{"formula": "Y2ScIn3Se6", "sg": "C2/m", "xc": "DFT-r2SCAN", "density [g/cm³]": 5.228, "mean distance to the nearest neighbour [Å]": 2.893, "lattice constant a [Å]": 7.050, "lattice constant b [Å]": 12.20, "lattice constant c [Å]": 8.040, "β of the conventional cell [°]": 107.0}
{"formula": "AuCd", "sg": "Pnma, No. 62", "observed": "AuCd (trigonal, P31m): density = 14.02 g/cm³ (298 K, X-ray density, X-ray diffraction)", "xc": "DFT-PBEsol", "density [g/cm³]": 14.16, "mean distance to the nearest neighbour [Å]": 2.888, "lattice constant a [Å]": 5.194, "lattice constant b [Å]": 4.795, "lattice constant c [Å]": 5.827, "mean distance from the Cd site to its 8 nearest neighbours [Å]": 2.934}
{"formula": "barium selenide", "sg": "R3m, No. 160", "observed": "BaSe (B1, Fm-3m): density = 5.02 g/cm³", "xc": "DFT-r2SCAN", "density [g/cm³]": 4.901, "mean distance to the nearest neighbour [Å]": 3.311, "lattice constant a [Å]": 4.591, "lattice constant c [Å]": 24.09, "mean distance from the Ba site to its 6 nearest neighbours [Å]": 3.325}
{"formula": "Rb₂SrSnPbSe₄", "sg": "Cm, No. 8", "xc": "DFT-r2SCAN", "density [g/cm³]": 4.849, "mean distance to the nearest neighbour [Å]": 2.927, "lattice constant a [Å]": 18.46, "lattice constant b [Å]": 4.289, "lattice constant c [Å]": 8.837, "β of the conventional cell [°]": 118.2}
{"formula": "Sc₂HfN", "sg": "Immm, No. 71", "xc": "DFT-r2SCAN", "density [g/cm³]": 6.469, "mean distance to the nearest neighbour [Å]": 2.217, "lattice constant a [Å]": 3.303, "lattice constant b [Å]": 4.379, "lattice constant c [Å]": 10.02, "mean distance from the Hf site to its 2 nearest neighbours [Å]": 2.189}
{"formula": "Zr₃Pb", "sg": "Cmcm, No. 63", "xc": "DFT-PBEsol", "density [g/cm³]": 9.049, "mean distance to the nearest neighbour [Å]": 3.012, "lattice constant a [Å]": 6.108, "lattice constant b [Å]": 11.18, "lattice constant c [Å]": 5.167, "mean distance from the Zr site to its 12 nearest neighbours [Å]": 3.153}
{"formula": "CuAlO2", "sg": "I-42d", "observed": "CuAlO2 (rhombohedral, R-3m): density = 5.104 g/cm³ (X-ray)", "xc": "DFT-r2SCAN", "density [g/cm³]": 4.658, "mean distance to the nearest neighbour [Å]": 1.852, "lattice constant a [Å]": 4.551, "lattice constant c [Å]": 8.438, "mean distance from the Al site to its 4 nearest neighbours [Å]": 1.765}
{"formula": "chalcopyrite lithium indium diselenide", "sg": "I-42d, No. 122", "observed": "a = 5.807, c = 11.81 Å (powder); LiInSe2 (orthorhombic, Pna21): density = 4.47 g/cm³", "xc": "DFT-r2SCAN", "density [g/cm³]": 4.410, "mean distance to the nearest neighbour [Å]": 2.566, "lattice constant a [Å]": 5.992, "lattice constant c [Å]": 11.73, "mean distance from the In site to its 4 nearest neighbours [Å]": 2.599}
{"formula": "Ti₂Zn₂C", "sg": "R-3m, No. 166", "xc": "DFT-r2SCAN", "density [g/cm³]": 5.666, "mean distance to the nearest neighbour [Å]": 2.335, "lattice constant a [Å]": 3.018, "lattice constant c [Å]": 26.59, "mean distance from the Zn site to its 13 nearest neighbours [Å]": 2.934}
{"formula": "Y2CuTe", "sg": "R3m", "xc": "DFT-r2SCAN", "density [g/cm³]": 5.718, "mean distance to the nearest neighbour [Å]": 2.919, "lattice constant a [Å]": 4.173, "lattice constant c [Å]": 21.32, "mean distance from the Cu site to its 6 nearest neighbours [Å]": 2.846}
{"formula": "LiCl₃", "sg": "R-3m, No. 166", "xc": "DFT-HSE06", "density [g/cm³]": 2.017, "mean distance to the nearest neighbour [Å]": 2.342, "lattice constant a [Å]": 3.903, "mean distance from the Li site to its 6 nearest neighbours [Å]": 2.589}
{"formula": "In₄AlN₄Sb", "sg": "R3m, No. 160", "xc": "DFT-r2SCAN", "density [g/cm³]": 6.209, "mean distance to the nearest neighbour [Å]": 2.145, "lattice constant a [Å]": 3.380, "lattice constant c [Å]": 53.84, "mean distance from the N site to its 4 nearest neighbours [Å]": 2.096}
{"formula": "CuInSb", "sg": "P4/nmm, No. 129", "xc": "DFT-r2SCAN", "density [g/cm³]": 7.494, "mean distance to the nearest neighbour [Å]": 2.784, "lattice constant a [Å]": 4.566, "lattice constant c [Å]": 6.378, "mean distance from the Cu site to its 8 nearest neighbours [Å]": 2.785}
{"formula": "Pb₆GeSn₅", "sg": "P3m1, No. 156", "xc": "DFT-r2SCAN", "density [g/cm³]": 7.062, "mean distance to the nearest neighbour [Å]": 2.870, "lattice constant a [Å]": 4.706, "lattice constant c [Å]": 23.41, "mean distance from the Pb site to its 4 nearest neighbours [Å]": 2.928}
{"formula": "BaMg₃O₄", "sg": "Cmmm, No. 65", "xc": "DFT-HSE06", "density [g/cm³]": 4.633, "mean distance to the nearest neighbour [Å]": 2.219, "lattice constant a [Å]": 6.598, "lattice constant b [Å]": 9.261, "lattice constant c [Å]": 3.218, "mean distance from the Mg site to its 6 nearest neighbours [Å]": 2.254}
{"formula": "LiBa₂CuP₂", "sg": "P-6m2, No. 187", "xc": "DFT-r2SCAN", "density [g/cm³]": 4.632, "mean distance to the nearest neighbour [Å]": 2.788, "lattice constant a [Å]": 4.337, "lattice constant c [Å]": 8.959, "mean distance from the P site to its 3 nearest neighbours [Å]": 2.504}